DFT results

Crystal	Symmetry	System	measured	Theory	Cell volume per atom [Å3/atom]
monoclinic lanthanum oxyorthosilicate (La<sub>2</sub>SiO<sub>5</sub>)	C2/c	+1.5% biaxial strain in the (001) plane	-	r²SCAN+SOC	16.6
orthorhombic Ni<sub>7</sub>AgIn<sub>4</sub>	Imm2	at 2.5 GPa	-	r2SCAN	14.1
Cu4ZnHgSn2Se6Te2	Cm	-	-	PET-OMAD-S (machine-learned potential)	24.7
monoclinic Ti<sub>2</sub>HfS<sub>4</sub>Se<sub>2</sub>	Cm	at 4 GPa	-	r²SCAN+D3(BJ)	19.4
TiIrCu4	F-43m	+2.4% biaxial strain in the (001) plane	-	r²SCAN+rVV10+SOC	12.6
tetragonal SrRuFeP<sub>2</sub>	I-4m2	-	-	MS-B86bl	17.6
orthorhombic niobium phosphide (NbP)	Pnma	-	-	HISS	14.8
TaCo3	P63/mmc	-	TaCo3 (Pm-3m): volume 12.36 Å³/atom (diffraction)	HSE06	11.5